At the GGA-PBEsol level, Hf1 O4 Zr1 in P2₁/m (+0.5% strain applied along the [100] axis) shows a volume of 11.0 Å^3/atom.
According to GGA-PBEsol, Ag1 Cs3 S1 in P6₃/mmc has a volume of 51.6 Å^3/atom.
According to PET-OMat-S (machine-learned potential), CaWO4 in I41/a (-2% biaxial strain in the (001) plane) has a volume of 13.2 Å^3/atom. Experimentally, unstrained CaWO4 (I41/a) has a volume of 13.03 Å³/atom (diffraction).
According to LDA, Ge3 S4 Sn1 in Pm has a volume of 20.1 Å^3/atom.
According to PET-OMat-S (machine-learned potential), As1 Nb1 in I4₁md (+2% (110) biaxial strain) has a volume of 18.4 Å^3/atom. Measurements on unstrained As1 Nb1 (I41md) find a volume of 17.39 Å³/atom (diffraction).
At the GGA-PBE level, Pb4 Si1 Sn1 in P3m1 (at 1.5 GPa) shows a volume of 36.6 Å^3/atom.
At the GGA-PBEsol level, TaNb2CN2 in P-6m2 shows a volume of 10.8 Å^3/atom.
According to MACE-MPA-0 (machine-learned potential), Br2 Cl1 Tl3 in P6̄m2 has a volume of 37.6 Å^3/atom.
At the SevenNet-l3i5 (machine-learned potential) level, Ag1 F4 Sc1 in R3̄m shows a volume of 13.8 Å^3/atom.
At the PET-OMat-S (machine-learned potential) level, Nb1 Si6 Ta2 in C222 shows a volume of 14.7 Å^3/atom.
At the rev-vdW-DF2 level, PbFCl-type BiOBr (+0.75% strain applied along the [100] axis) shows a volume of 21.2 Å^3/atom. As measured, unstrained BiOBr (P4/nmm) has a volume of 20.64 Å³/atom (diffraction).
At the GGA-PBE level, Bi12 La1 Os4 in Im3̄ shows a volume of 28.0 Å^3/atom.
According to GGA-PBE, Hf1 O6 Pb2 Ti1 in Amm2 has a volume of 13.8 Å^3/atom.
At the MACE-MPA-0 (machine-learned potential) level, F1 P1 V1 in Cmmm (remark: not the ground state; doubtful: it relaxed to a cell whose proportions differ from the given one's by over 8%) shows a volume of 16.6 Å^3/atom.
At the GGA-PBEsol level, Ir6 Ni1 Pt1 in P6̄m2 shows a volume of 13.9 Å^3/atom.
At the PET-MAD-S 1.6 (machine-learned potential) level, Cd1 Hg2 S5 Zn2 in Imm2 (+1.5% (010) biaxial strain) shows a volume of 23.5 Å^3/atom.
At the GGA-PBE level, CaMnAsBi in I4/mmm (+3% biaxial strain in the (001) plane) shows a volume of 25.4 Å^3/atom.
At the GGA-PBEsol level, O6 Pb1 Sn1 Zr2 in P4/mmm shows a volume of 14.2 Å^3/atom.
At the LDA level, I3 Pb1 Tl1 in Pm3̄m shows a volume of 45.9 Å^3/atom. When I3 Pb1 Tl1 (Cmcm) is measured, the volume is 40.81 Å³/atom (diffraction).
At the GGA-PBEsol level, Cr1 Ga1 O3 in R32 shows a volume of 9.6 Å^3/atom.
According to GGA-PBEsol, C1 N3 Ti4 in Pmmm (at 3 GPa) has a volume of 9.3 Å^3/atom.
At the SevenNet-l3i5 (machine-learned potential) level, Li1 O5 V2 in Pmmn shows a volume of 12.3 Å^3/atom. When Li1 O5 V2 (Cmcm) is measured, the volume is 12.53 Å³/atom (diffraction).
According to GGA-PBE, O3 Sr1 Ti1 in P6₃/mmc has a volume of 12.7 Å^3/atom. As measured, O3 Sr1 Ti1 (Pm-3m) has a volume of 11.91 Å³/atom (diffraction).
According to PBEsol+D3(BJ), rhombohedral Bi₂Se₃ has a volume of 26.5 Å^3/atom. Experimentally, Bi2Se3 (R-3m) has a volume of 28.38 Å³/atom (diffraction).